DFT results

Calculations on AlGa2BN4 [Cm] with PBE yield a reciprocal of the direction-averaged inverse hole effective mass of 0.642 m_0.
With GW (G0W0@PBEsol), we obtain for cubic barium zirconate ((001) plane strained biaxially by -1.5%) a computed lowest direct band-gap energy E_dir of 4.982 eV. When unstrained BaZrO3 (cubic perovskite, Pm-3m) is measured, the smallest direct gap is 4.86 eV (UV-visible transmittance).
Calculations on beta-BiI [C2/m] with PBE+D3(BJ) yield a volume of 39.4 Å^3/atom. Experimentally, it has a volume of 39.78 Å³/atom (diffraction).
Calculations on ZnMg3O4 [P3m1] ((11-20) plane strained biaxially by +1.5%) with PET-OMAD-S (machine-learned potential) yield a strain energy E_s of 2.755 meV per atom and a half-trace of the in-plane stress tensor (compression negative) of 2.569 GPa.
With PET-OMAD-S (machine-learned potential), we obtain for GaAl2Sb3 [P3m1] (-2.4% uniaxial strain along [0001]) a softest optical mode frequency at q = 0 (negative if unstable) of 40.70 1/cm.
With GW (G0W0@PBEsol), we obtain for ZrMg2GeO6 [R3] a computed electronic band gap of 5.77 eV.
With GW (G0W0@PBE), we obtain for LaLuO3 [P3m1] (remark: doubtful: the result may have an error that comes from the set-up or the analysis) a computed electronic band gap of 4.71 eV. When LaLuO3 (Pnma) is measured, the optical gap is 5.6 eV (at an unstated temperature, on a single crystal).
Calculations on Pd4SiGe [P-6m2] with RPBE yield a ΔE_f of -0.42 eV per atom.
With GFN1-xTB (tight binding), we obtain for rutile (titanium dioxide) (+2.4% biaxial strain in (110), no Poisson relaxation) a reciprocal of the direction-averaged inverse hole effective mass of 0.849 m_0, a strain energy E_s of 12.22 meV per atom and a half-trace of the in-plane stress tensor (compression negative) of 8.301 GPa. In experiments on unstrained TiO2 (anatase, I41/amd), the hole mass is 0.8 m_e (298 K).
With PBE, we obtain for silica (SiO2) [Ima2] ((100) plane strained biaxially by +0.75%) a CBM effective mass of 2.11 m_0. Experimentally, SiO2 (amorphous) has an electron mass of 0.5 m_e (film, tunnelling effective mass, thermally grown thin oxide, Fowler-Nordheim tunnelling).
Calculations on AlB5P6 [Cm] with PBE+SOC (remark: doubtful: the gap is so narrow that the bands may be inverted) yield a CBM effective mass of 0.34 m_0.
Calculations on Pt2Si [I4/mmm] (+1% uniaxial strain along [001]) with CHGNet 0.3.0 (machine-learned potential) yield a softest optical mode frequency at q = 0 (negative if unstable) of 73.67 1/cm.
With PBEsol, we obtain for AlGaLu2O6 [R3] a softest optical mode frequency at q = 0 (negative if unstable) of 129.5 1/cm.
Calculations on ZnCdH4 [Cmmm] with LDA yield a volume of 9.5 Å^3/atom.
Calculations on Zn2SnO3 [Imm2] with SevenNet-l3i5 (machine-learned potential) yield a ΔE_f of -1.22 eV per atom.
With PBEsol, we obtain for SC16 aluminum arsenide a Hill-averaged shear modulus G_H of 42.40 GPa, a Young's modulus E in the Hill approximation of 106.2 GPa, a total energy per atom referenced to the wurtzite (B4) structure of 118.7 meV per atom, a Poisson's ratio (Hill) of 0.253 and a H_V (empirical estimate) of 6.403 GPa. Experimentally, AlAs (F-43m) has a shear modulus of 44 GPa and a Young's modulus of 116 GPa. Experimentally, AlAs (sphalerite, F-43m) has a microindentation hardness of 5 GPa (50 g load). Experimentally, AlAs (zincblende, F-43m) has a Poisson's ratio of 0.26.